Computed values

Within HSE06@PBE, AgI (silver(I) iodide) (Fm-3m) (+0.8% biaxial strain in the (001) plane) is found to have a calculated min. direct gap of 3.520 eV. When unstrained AgI (P63mc) is measured, the band gap is 2.8 eV.
Within LDA, Sc4InN5 (R-3m) (-1% biaxial strain in the (0001) plane) is found to have a calculated min. direct gap of 1.173 eV.
Within HSE06@PBE, Li2TaNbO6 (R-3) (-3% uniaxial strain along [11-20]) is found to have a calculated min. direct gap of 4.849 eV.
Within PBEsol, BaSrTi2O6 (BST50) (I4mm) (remark: doubtful: the cell's symmetry or starting geometry may have kept it from a lower structure) is found to have a calculated min. direct gap of 1.774 eV. Experimentally, BaSrTi2O6 (alloy, Pm-3m) has a smallest direct gap of 3.96 eV (film, optical transmittance).
Within r²SCAN+D3(BJ), WMoS3Se (Cm) (+4.5% shear strain between [001] and [010]) is found to have a calculated min. direct gap of 1.738 eV.
Within GW (G0W0@LDA), Mg2PBr (P3m1) is found to have a calculated min. direct gap of 2.837 eV.
MgZn2N2 (P-3m1) was studied in PBE, where its calculated min. direct gap equals 0.170 eV.
Within r²SCAN+rVV10, GeBi2SeTe3 (Imm2) (remark: doubtful: the gap is so narrow that the bands may be crossed or inverted) is found to have a calculated min. direct gap of 0.188 eV.
Within LDA, Ru2GeSi (P2_1) (remark: doubtful: the gap is so narrow that the bands may be crossed or inverted) is found to have a calculated min. direct gap of 0.241 eV. As measured, RuSi0.5Ge0.5 (alloy, P213) has a band gap of 0.2 eV (electrical transport).
Within HSE06@PBE, B3 aluminum arsenide (-1% biaxial strain in the (001) plane) is found to have a calculated min. direct gap of 2.852 eV. As measured, unstrained AlAs (F-43m) has a smallest direct gap of 3.13 eV.
Within PBE+D3(BJ), HfGeTe4 (Cmc21) (+1.5% biaxial strain in the (010) plane, other dimensions held) is found to have a calculated min. direct gap of 0.208 eV.
Within revPBE, LaSc2In2N5 (R3m) is found to have a calculated min. direct gap of 1.296 eV.
Ba3ZrTi2O9 (Amm2) (+1% biaxial strain in the (001) plane) was studied in HSE06+D3(BJ)-ATM, where its calculated min. direct gap equals 3.799 eV.
MgZn2O3 (Imm2) (at 20 GPa) was studied in r2SCAN, where its calculated min. direct gap equals 2.261 eV. In experiments on MgZn2O3 (alloy, P63mc), the band gap is 3.99 eV (film, optical transmission).
Zn2SnSiO6 (R3) was studied in optB88-vdW, where its calculated min. direct gap equals 1.729 eV.
Within PBEsol, HfSi5N8 (Pm) is found to have a calculated min. direct gap of 2.928 eV.
A 2D form of MoSeTe (+3.6% biaxial strain in its plane) was studied in LDA, where its calculated min. direct gap equals 0.897 eV.
Within PBEsol, Ge4S2SeTe (Cm) (+3% uniaxial strain along [001]) is found to have a calculated min. direct gap of 0.360 eV.
alpha-gallium(III) nitride (+1.5% biaxial strain in the (0001) plane) was studied in PBEsol, where its calculated min. direct gap equals 1.736 eV. In the lab, unstrained GaN (wurtzite, P63mc) shows a band gap of 3.44 eV (300 K).
Within PBEsol, Cu3In2AlO6 (C2/m) (+1% biaxial strain in the (001) plane) is found to have a calculated min. direct gap of 1.192 eV.
Pb2ZrTiO6 (Pmm2) (at 15 GPa) was studied in r2SCAN, where its calculated min. direct gap equals 2.693 eV.
Within GLLB-SC, CO2 (carbon dioxide) (P6_222) is found to have a calculated min. direct gap of 9.902 eV.
Within HSE06@PBE, MgZnO2 (Pmmn) (+2% biaxial strain in the (010) plane) is found to have a calculated min. direct gap of 4.580 eV. Experiment gives MgZnO2 (alloy, P63mc) a band gap of 4.5 eV (film).
Pb4SSe2Te (C2/m) (+1% uniaxial strain along [010]) was studied in PBE, where its calculated min. direct gap equals 0.395 eV.